Calculated properties

With HSE06, we obtain for a substitutional antimony impurity at the tellurium site (Sb_Te) in Ca2TeCl2 (P-3m1, #164) (1-in-6 replacement) (remark: doubtful: a hybrid seldom loses a moment, so this one has probably kept a false state from its start) a calculated widest band gap in the vicinity of the Fermi level of 2.523 eV, a calculated HOMO-LUMO gap of 0.000 eV, a M_tot per cell of 0.000 Bohr magnetons and a largest single-site spin moment (m_max) of 0.000 Bohr magnetons.
With PBEsol, we obtain for Ca2PtO4 (Cmmm, #65) a calculated widest band gap in the vicinity of the Fermi level of 1.279 eV and a calculated HOMO-LUMO gap of 1.279 eV.
Calculations on a substitutional hydrogen impurity at the oxygen site (H_O) (site 1 of 3) in langasite-type Ba3Ga3Si2NbO14 (x_H = 2.38%) with HSE06 (remark: doubtful: a missing or small moment may come from starting with too little spin, or none) yield a calculated widest band gap in the vicinity of the Fermi level of 5.117 eV and a calculated HOMO-LUMO gap of 0.000 eV.
With BLYP, we obtain for a substitutional germanium impurity at the aluminum site (Ge_Al) in lithium aluminum selenide (I-42d, #122) (x_Ge = 25%) a calculated widest band gap in the vicinity of the Fermi level of 1.252 eV and a calculated HOMO-LUMO gap of 0.000 eV. In experiments on undoped LiAlSe2 (Pna21), the band gap is 3.6 eV (powder, optical band gap).
Calculations on InAl7As7Sb (Cm, #8) with HSE06 yield a calculated widest band gap in the vicinity of the Fermi level of 1.800 eV and a calculated HOMO-LUMO gap of 1.800 eV.
With DD-PBE0, we obtain for a neutral arsenic-on-sodium antisite defect (As_Na) in KNa2AsS4 (I-42m, #121) (32 atoms/cell) (remark: doubtful) a calculated widest band gap in the vicinity of the Fermi level of 2.387 eV.
With evGW@r²SCAN, we obtain for zinc peroxide (Pa-3, #205) a calculated widest band gap in the vicinity of the Fermi level of 6.244 eV and a calculated HOMO-LUMO gap of 6.244 eV. When ZnO2 (Pa-3) is measured, the band gap is 4.5 eV (nanostructure, optical measurement).
Calculations on ordered Ga0.625Al0.375Sb (Cmm2, #35) with r2SCAN yield a calculated widest band gap in the vicinity of the Fermi level of 0.716 eV and a calculated HOMO-LUMO gap of 0.716 eV.
With LDA, we obtain for a substitutional arsenic impurity at the tellurium site (As_Te) (site 1 of 5) in CdHgZn3Te5 (R3m, #160) (1-in-20 replacement) a calculated widest band gap in the vicinity of the Fermi level of 0.476 eV and a calculated HOMO-LUMO gap of 0.000 eV.
Calculations on a neutral fluorine-site vacancy (V_F) (site 2 of 3) in Li2MoOF5 (Cm, #8) (27 atoms/cell) with HSE06 yield a calculated widest band gap in the vicinity of the Fermi level of 2.435 eV, a calculated HOMO-LUMO gap of 1.998 eV, a M_tot per cell of 4 Bohr magnetons and a largest single-site spin moment (m_max) of 1.681 Bohr magnetons.
Calculations on a neutral platinum-site vacancy (V_Pt) in Fr2PtTe2 (Immm, #71) (35 atoms/cell) with HSE06 (remark: doubtful) yield a calculated widest band gap in the vicinity of the Fermi level of 0.763 eV.
With r2SCAN, we obtain for a neutral antimony-site vacancy (V_Sb) in Na4Ag2PSb (Amm2, #38) (32 atoms/cell) a calculated widest band gap in the vicinity of the Fermi level of 0.776 eV and a calculated HOMO-LUMO gap of 0.000 eV.
Calculations on a neutral boron-site vacancy (V_B) in BaGa2B2O7 (Cmcm, #63) (24 atoms/cell) with DD-r²SCANH yield a calculated widest band gap in the vicinity of the Fermi level of 2.233 eV, a calculated HOMO-LUMO gap of 0.000 eV, a M_tot per cell of 3 Bohr magnetons and a largest single-site spin moment (m_max) of 1.028 Bohr magnetons.
With HSE06, we obtain for Mg2GeO4 (Fd-3m) a calculated widest band gap in the vicinity of the Fermi level of 5.236 eV and a calculated HOMO-LUMO gap of 5.236 eV. In experiments on Mg2GeO4 (spinel, Fd-3m), the optical gap is 5.1 eV (film, spectroscopic ellipsometry).
Calculations on a substitutional phosphorus impurity at the oxygen site (P_O) (site 2 of 2) in Y3ScO6 (R-3, #148) (1-in-24 replacement) with evGW0@r²SCAN yield a calculated widest band gap in the vicinity of the Fermi level of 2.732 eV and a calculated HOMO-LUMO gap of 2.242 eV.
Calculations on InGaAlSb3 (P3m1, #156) with r²SCAN0 yield a calculated widest band gap in the vicinity of the Fermi level of 1.473 eV and a calculated HOMO-LUMO gap of 1.473 eV.